DFT results

1. AuPd in No. 166, biaxially strained by -0.5% in the (0001) plane: EAM (force field) atomic volume 16 Å³ per atom
2. Ba2RuNbO6 in P4/mmm, +3% uniaxial strain along [110]: DFT (r2SCAN) magnetic moment 0.1 μB/atom
3. CrFeLi2O4 in No. 119: DFT (PBE) (remark: doubtful) N(E) within ~0.2 eV of EF 0.575 states/eV per atom
4. Al5RuW2 in No. 123: DFT (r2SCAN) N(E) within ~0.2 eV of EF 0.527 states/eV per atom
5. Mg4Al6O12S in I-43m: SevenNet-l3i5+D3(BJ) (machine-learned potential) formation energy from the elements -2.9 eV per atom
6. NiPtSi4Ti2 in No. 6: DFT (r2SCAN) N(E) within ~0.2 eV of EF 0.556 states/eV per atom
7. Ga2S2Se in No. 44, biaxially strained by +2.4% in the (100) plane, cell otherwise fixed: DFT (r2SCAN) calculated lowest direct band-gap energy E_dir 0.935 eV
8. indium in No. 194: WC N(E) within ~0.2 eV of EF 0.448 states/eV per atom, mean Fermi velocity ⟨vF⟩ 12.05 10⁵ m/s
9. Ca3CrN3 in No. 176, pressurized to 5 GPa: DFT (PBE) magnetic moment 0.1 μB/atom
10. N7TiZr6 in No. 166: DFT (PBE) (remark: doubtful: it includes the strain energy of another functional's geometry) formation energy from the elements -1.9 eV per atom
11. γ-copper(I) iodide in No. 216: DFT (PBEsol) lattice parameter along the a axis 5.943 Å, ρ_calc 6.028 g/cm^3, average nearest-neighbour interatomic distance 2.573 Å, shortest I–neighbor distance in the first coordination shell 2.573 Å, largest I–ligand distance in the first coordination shell 2.573 Å; vs expt.: a = 6.054 Å (zincblende), density = 5.62 g/cm³ (288 to 298 K)
12. MgZnO2 in C2/m: DFT (r2SCAN) Zn-site bond length averaged over the 6 nearest neighbours 2.141 Å
13. GeMgO2 in No. 99: rev-vdW-DF2 ρ_calc 3.406 g/cm^3, average nearest-neighbour interatomic distance 1.999 Å, lattice parameter along the a axis 3.773 Å, Ge-site bond length averaged over the 4 nearest neighbours 2.100 Å
14. wurtzite indium arsenide in No. 186, biaxially strained by -1.2% in the (11-20) plane: DFT (LDA) wavenumber of the lowest-lying optical phonon at the Brillouin zone centre (negative if imaginary) 34.61 cm⁻¹
15. SnGeSe2 in Pmc21: rev-vdW-DF2 hole effective mass mh* harmonically averaged over directions 0.348 m0
16. B4ScTa in No. 47, biaxially strained by -0.5% in the (001) plane: DFT (PBE) atomic volume 9 Å³ per atom
17. LiBiSn2O6 in R3: SCAN electron effective mass m* 0.84 m0
18. Al2O6SrTi in No. 121: DFT (PBEsol) calculated lowest direct band-gap energy E_dir 1.676 eV
19. yttrium cobaltite in No. 167: CHGNet 0.3.0 (machine-learned potential) atomic volume 11 Å³ per atom
20. CsCl-type indium bismuthide: MACE-MPA-0 (machine-learned potential) atomic volume 29 Å³ per atom; vs expt.: InBi (P4/nmm): volume = 29.88 Å³/atom (diffraction)
21. Bi2Sb4Se6Te3, two-dimensional structure: RPBE conduction band minimum below the vacuum level 4.9 eV
22. O4Sr3V in No. 221: DFT (PBEsol) incompressibility 107 GPa
23. cubic double perovskite barium iron molybdate, uniaxial strain ∥ [111]: +1.5%: PET-OMat-S (machine-learned potential) atomic volume 14 Å³ per atom; vs expt.: unstrained Ba2FeMoO6 (Fm-3m): volume = 13.13 Å³/atom (diffraction)
24. NiPdSi2 in No. 11: DFT (PBE) average Si-site bond length (first coordination sphere) 2.469 Å
25. B2 cesium iodide: DFT (PBE) hole effective mass mh* harmonically averaged over directions 1.056 m0, G_VRH 5.47 GPa, isotropic Young's modulus in the Voigt–Reuss–Hill (VRH) scheme 13.85 GPa, elastic stiffness coefficient c11 21.19 GPa, elastic stiffness coefficient c12 4.21 GPa; vs expt.: shear modulus = 7.3 GPa (CsCl type), Young's modulus = 18 GPa (cubic, polycrystal, 293 K), C11 = 24.5 GPa (single crystal, 293 K, ultrasonic), C12 = 6.36 GPa (single crystal, 298 K)
26. MnPbS2 in No. 12: DFT (LDA) (remark: doubtful: it includes the strain energy of another functional's geometry) formation energy from the elements -0.5 eV per atom
27. α-lithium oxide, biaxially strained by +2% in the (111) plane: rigid-ion Morse (force field) atomic volume 8 Å³ per atom; vs expt.: unstrained Li2O (Fm-3m): volume = 8.18 Å³/atom (diffraction)
28. ordered Sn0.5Si0.5C in No. 156, ordering with P3m1 symmetry, 25% of pairs unlike: PET-OMat-S (machine-learned potential) atomic volume 13 Å³ per atom
29. Ir2Sb in No. 225: DFT (PBEsol) (remark: without LO-TO splitting) top zone-centre optical mode 229 cm⁻¹
30. Al2AsGaSb2 in No. 44: PBEsol+D3(BJ) (remark: doubtful) electron effective mass m* 0.15 m0
31. ordered PbZr0.5Hf0.5O3 in No. 123: DFT (PBE) G_VRH 81.62 GPa, isotropic Young's modulus in the Voigt–Reuss–Hill (VRH) scheme 209.2 GPa, elastic stiffness coefficient c11 263.1 GPa, elastic stiffness coefficient c12 127.9 GPa, elastic stiffness coefficient c13 87.54 GPa
32. HfNTi in No. 65, uniaxial strain ∥ [010]: -2.4%: MACE-MPA-0 (machine-learned potential) atomic volume 14 Å³ per atom